{"formula": "PbGeO2", "sg": "P4mm", "xc": "rev-vdW-DF2", "elastic modulus C13 [GPa]": 17.52, "elastic modulus C33 [GPa]": 40.65, "elastic modulus C44 [GPa]": 18.86, "Hill-averaged Poisson ratio": 0.299}
{"formula": "tetragonal AlNbO₄", "sg": "I-4m2", "xc": "PBEsol", "elastic modulus C13 [GPa]": 129.1, "elastic modulus C33 [GPa]": 222.8, "elastic modulus C44 [GPa]": 51.04, "Hill-averaged Poisson ratio": 0.339, "aggregate compressional wave velocity VP [km s⁻¹]": 7.834, "transverse elastic wave velocity in the polycrystal [km s⁻¹]": 3.864}
{"formula": "hexagonal TiSiC₂", "sg": "P6₃mc", "xc": "PBE", "elastic modulus C13 [GPa]": 117.6, "elastic modulus C33 [GPa]": 254.5, "elastic modulus C44 [GPa]": 54.15, "Hill-averaged Poisson ratio": 0.309, "aggregate compressional wave velocity VP [km s⁻¹]": 8.956, "transverse elastic wave velocity in the polycrystal [km s⁻¹]": 4.706}
{"formula": "CuO", "sg": "P63mc", "measured": "CuO (C2/c): Poisson's ratio = 0.31 (polycrystal, measured elastic data extrapolated to full density)", "xc": "PBEsol", "elastic modulus C13 [GPa]": 143.8, "elastic modulus C33 [GPa]": 279.2, "elastic modulus C44 [GPa]": 18.36, "Hill-averaged Poisson ratio": 0.437, "aggregate compressional wave velocity VP [km s⁻¹]": 5.432, "transverse elastic wave velocity in the polycrystal [km s⁻¹]": 1.818}
{"formula": "tetragonal CdCuO₂", "sg": "P-4m2", "xc": "PBE", "elastic modulus C13 [GPa]": 73.41, "elastic modulus C33 [GPa]": 108.9, "elastic modulus C44 [GPa]": 21.29, "Hill-averaged Poisson ratio": 0.368, "aggregate compressional wave velocity VP [km s⁻¹]": 4.893, "transverse elastic wave velocity in the polycrystal [km s⁻¹]": 2.238}
{"formula": "tetragonal ZrTaC₂", "sg": "P4/mmm", "xc": "PBEsol", "elastic modulus C13 [GPa]": 115.6, "elastic modulus C33 [GPa]": 644.6, "elastic modulus C44 [GPa]": 181.9, "Hill-averaged Poisson ratio": 0.210, "aggregate compressional wave velocity VP [km s⁻¹]": 7.345, "transverse elastic wave velocity in the polycrystal [km s⁻¹]": 4.447}
{"formula": "trigonal ordered Sn₀.₅Ge₀.₅", "sg": "P-3m1", "xc": "PBEsol", "elastic modulus C13 [GPa]": 30.92, "elastic modulus C33 [GPa]": 103.0, "elastic modulus C44 [GPa]": 21.23, "Hill-averaged Poisson ratio": 0.312, "estimated Vickers hardness (empirical correlation) [GPa]": 3.186, "aggregate compressional wave velocity VP [km s⁻¹]": 3.731}
{"formula": "tetragonal YPaO₄", "sg": "I4₁/amd", "xc": "PBEsol", "elastic modulus C13 [GPa]": 114.0, "elastic modulus C33 [GPa]": 421.6, "elastic modulus C44 [GPa]": 67.69, "Hill-averaged Poisson ratio": 0.314, "aggregate compressional wave velocity VP [km s⁻¹]": 6.244, "transverse elastic wave velocity in the polycrystal [km s⁻¹]": 3.254}